Calculated properties

Task: estimate the RPBE result for a single Ir adatom on W(110) under 1.5% of biaxial tension (remark: the same calculation in r2SCAN+rVV10 missed its lab check on metal adatoms).
Answer: adsorption energy from the free atom (negative if bound) -7.120 eV

Task: estimate the harmonic transition-state theory on optB88-vdW//rev-vdW-DF2 result for the reaction Ti(CH3CH(CH3)O)3(CH3C(CH3)O)* → Ti(CH3CH(CH3)O)3* + CH3C(CH3)O* on Si-terminated C49-TiSi2(021) (axes a < c < b) (remark: the same calculation in rev-vdW-DF2 missed its lab check on barriers; the surface itself rearranges; the barrier may be too low, as DFT didn't follow the whole path).
Answer: log10 of the backward rate constant in s⁻¹ (300 °C, per site at unit coverages) 1.2

Task: estimate the r2SCAN+rVV10 result for the reaction Hf(OiPr)4 → Hf(OiPr)3* + OiPr* (Hf(OiPr)4 = tetraisopropoxohafnium) on clean Mo(110) (1.54 nm² of surface per supercell).
Answer: Bader charge of the reacting Hf atom at the transition state 2.11 e and Bader charge of the reacting O atom at the transition state -1.21 e

Task: estimate the r2SCAN-D4//ωB97X-D3(BJ) result for the gas-phase dipolar dissociation e⁻ + Ag(PF3) → Ag⁺ + PF3⁻ + e⁻ (remark: not checked against measurements).
Answer: thermochemical threshold energy at 0 K 8.21 eV

Task: estimate the r2SCAN-D4//ωB97X-D3(BJ) result for the gas-phase dissociative ionization e⁻ + AlH2(iBu) → AlH(iBu)⁺ + H + 2 e⁻ (remark: not checked against measurements).
Answer: thermochemical threshold energy at 0 K 9.62 eV

Task: estimate the RPBE//rev-vdW-DF2 result for the reaction Al(acac)(CH3)2* → Al(acac)(CH3)* + CH3* on Rh(211) (acac: acetylacetonate) (remark: an earlier saddle may be higher; the reactant is unbound in this method, so this means little).
Answer: activation barrier from the adsorbed reactant 0.05 eV

Q: What does PBEsol on HSE06 geometries give for the H interstitial (H_i) in alpha-quartz silica [#154] (charge 0, spin 1/2, about C2 symmetry, nucleus: H with 6 O at 2.31 to 2.42 Å and 2 Si at 2.47 Å, part of the defect and with the most spin) (remark: this charge is never the stable one)?
A: The isotropic ¹H hyperfine coupling a is 1340 MHz, the axial ¹H hyperfine coupling b (A∥ = a + 2b) is 2.44 MHz and the net spin on the atom (in its Voronoi cell) is 0.794 electrons.

Q: What does DFT-r2SCAN give for a Zn atom (bonded to 4 O; 2.70 Å from the defect) at an O vacancy holding one H (charge +1; as H on metal; the missing O was bonded to 1 In, 2 Ga and 1 Zn; nearest metals Ga at 1.7 Å, In at 2.5 Å, Ga at 2.6 Å, Zn at 2.7 Å and Ga at 3.4 Å) in reduced-density amorphous InGaZnO4 (ρ = 5.53 g cm⁻³) (remark: such values missed their lab check; a learned potential made the glass)?
A: The quadrupole coupling C_Q of ⁶⁷Zn is -35.1 MHz and the field-gradient asymmetry η is 0.22.

Task: estimate the HSE06 on r2SCAN geometries result for an O atom (bonded to 2 Ga and 1 Zn; 3.04 Å from the defect) at an O vacancy holding one H (charge -1; as H on metal; the missing O was bonded to 2 Ga and 2 Zn; nearest metals Ga at 1.5 Å, Ga at 1.6 Å, Zn at 1.9 Å, Zn at 2.4 Å and Zn at 2.9 Å) in non-crystalline Ga-Zn oxide of metal composition Ga:Zn = 1:1 (remark: such values missed their lab check; a learned potential made the glass; metals trap two of the electrons, and in HSE06 such forms are almost never as stable as charge +1).
Answer: quadrupole coupling C_Q of ¹⁷O 5.35 MHz

Task: estimate the transition-state theory on rev-vdW-DF2//r2SCAN+rVV10 result for triethylaluminium adsorbed on clean Ru(0001) (1.01 nm² supercell, gas pressure 10 Pa) (remark: this method missed its lab check on desorption).
Answer: log10 of the equilibrium fractional coverage by the intact molecule, ignoring reactions (250 °C) 0.0

Task: estimate the ωB97M-V//ωB97X-D3(BJ) result for the N2⁺ + W(CO)2 + 2e⁻ fragmentation channel of gas-phase W(CO)2(N2) under electron impact (remark: not checked against measurements).
Answer: thermochemical threshold energy at 0 K 17.13 eV

Task: estimate the rev-vdW-DF2 result for MeCpH adsorbed on Ir(211) (MeCpH: 1-methylcyclopentadiene).
Answer: zero-point energy change on adsorption 0.04 eV, net Bader charge on the adsorbate -0.03 e, work function change on adsorption (one adsorbate per 1.09 nm²) -0.91 eV and highest harmonic wavenumber of the adsorbate 3096 cm-1

Q: What does scalar-relativistic Hartree-Fock give for an isolated system of one neutral boron atom and one neutral magnesium atom (lowest state found, referenced to the free atoms) (remark: not checked against measurements)?
A: The interaction energy (1.3 Å apart) is 9.120 eV, the interaction energy (1.4 Å apart) is 6.364 eV, the interaction energy (1.5 Å apart) is 4.288 eV, the interaction energy (1.6 Å apart) is 2.785 eV, the interaction energy (1.8 Å apart) is 1.050 eV and the interaction energy (2 Å apart) is 0.038 eV.

Task: estimate the r2SCAN+rVV10 result for a short-circuited V(001)/PbTiO3(001)/V(001) capacitor with a tetragonal P4mm film (17 cation planes thick, ending in PbO, bcc V strained to fit the film, abrupt single-domain model, planes counted from the interface that the polarization points away from) (remark: not checked against measurements; the electrode is strained by up to 7.9%).
Answer: out-of-plane polar cation-anion offset in cation plane 13 0.50 Å, out-of-plane polar cation-anion offset in cation plane 14 0.36 Å, out-of-plane polar cation-anion offset in cation plane 15 0.47 Å, out-of-plane polar cation-anion offset in cation plane 16 0.41 Å and out-of-plane polar cation-anion offset in cation plane 17 0.10 Å

Task: estimate the transition-state theory on r2SCAN+rVV10 result for tricarbonyl(trimethylenemethane)ruthenium adsorbed on a full inhibitor layer of (dimethylamino)trimethylsilane (bound by SiMe3(NMe2) + H* → SiC3H9* + C2H7N; 2.7 per nm²), less one molecule per cell, on a-MoO3 with 4.1 OH/nm² (Mo native oxide model) (1.46 nm² supercell, gas pressure 10 Pa) (remark: not checked against measurements; a structure isn't fully relaxed; one patch of a glass that a learned potential made; with estimated vibrations).
Answer: log10 of the equilibrium fractional coverage by the intact molecule, ignoring reactions (250 °C) -5.8

Task: estimate the r2SCAN on HSE06 geometries result for interstitial N next to interstitial O in diamond cubic Si [Fd-3m] (charge 0, spin 1/2, about Cs symmetry, nucleus: Si with 4 Si at 2.34 to 2.36 Å, 3.78 Å from the atom with the most spin, mean of 2 alike) (remark: this charge is never the stable one).
Answer: net spin on the atom (in its Voronoi cell) 0.031 electrons

Task: estimate the r2SCAN+rVV10 result for one Sb atom on a suspended graphene membrane with a four-atom pore made by removing one C and the three atoms bonded to it (TS for passing through the sheet) (remark: the spin state depends on the k-mesh).
Answer: Hirshfeld moment of Sb 0.00 μB and net spin moment 0 μB

Q: What does ωB97M-V//ωB97X-D3(BJ) give for the reaction WHCl4(g) → WCl4(g) + H(g) (remark: not checked against measurements)?
A: The bond dissociation energy at 0 K is 1.83 eV.

Task: estimate the HISS result for a vacancy of In in CuAu-I ordered InGaAs2 [P-4m2] (net spin 1 μB at charge 0 and 2 μB at charge -1).
Answer: mass-weighted displacement ΔQ between the charge states (0/-1) 8.77 amu^½ Å and largest displacement of an atom between the charge states (0/-1) 0.61 Å

Task: estimate the transition-state theory on HSE06-D3(BJ)//r2SCAN+rVV10 with a ωB97M-V cluster correction result for the etch step (*Ge)(*GeH)2GeH + HF(g) + H2O(g) → (*Ge)(*GeH)2GeF + H2(g) + H2O(g) (HF replacing H, with H2O as the proton's relay) on Ge(110) with a monolayer of H (one on each outermost Ge atom) (simulation box with 1.36 nm² in-plane area) (remark: r2SCAN+rVV10 missed its lab check on barriers).
Answer: log10 of the rate constant of crossing the barrier in s⁻¹ (from the adsorbed state, 25 °C) -17.9, log10 of the rate constant of crossing the barrier in s⁻¹ (from the adsorbed state, 250 °C) -5.6 and log10 of the rate constant of crossing the barrier in s⁻¹ (from the adsorbed state, 600 °C) 0.9

Q: What does PBE0-D3(BJ) give for the gas-phase reaction TiCl3(OEt) → TiHCl3 + MeCHO?
A: The magnitude of the transition state's imaginary frequency is 131 cm-1, the C-H distance in the transition state (breaking bond) is 2.211 Å, the Ti-O distance in the transition state (breaking bond) is 2.134 Å and the Ti-H distance in the transition state (forming bond) is 1.697 Å.

Q: What does PBEsol on r2SCAN+rVV10 geometries give for an isolated slab with 5 metal-atom layers built from bulk P42/nmc Hf0.5Zr0.5O2 in the (110) orientation (indices based on a 3.6 × 3.6 × 5.2 Å unit cell, layered Hf/Zr ordering, bare surfaces) (remark: not checked against measurements)?
A: The energy of the crystal that it was cut from relative to the bulk monoclinic (P21/c) phase is 106.6 meV per cation.

Q: What does r2SCAN on HSE06 geometries give for a pair made of the H interstitial and a vacancy on the Si sublattice (H_i–V_Si) in zinc-blende SiGe (an ordered alloy, charge -2, spin 1/2, about Cs symmetry, nucleus: Si with 4 Ge at 2.40 to 2.42 Å, 6.3 Å from the atom with the most spin, mean of 2 alike)?
A: The net spin on the atom (in its Voronoi cell) is 0.018 electrons.

Q: What does HSE06 on r2SCAN+rVV10 geometries give for orthorhombic perovskite neodymium indate (remark: 4f levels left out)?
A: The computed band gap is 4.33 eV.
In the lab, NdInO3 (Pnma) shows an optical gap of 4.13 eV (powder, diffuse reflectance).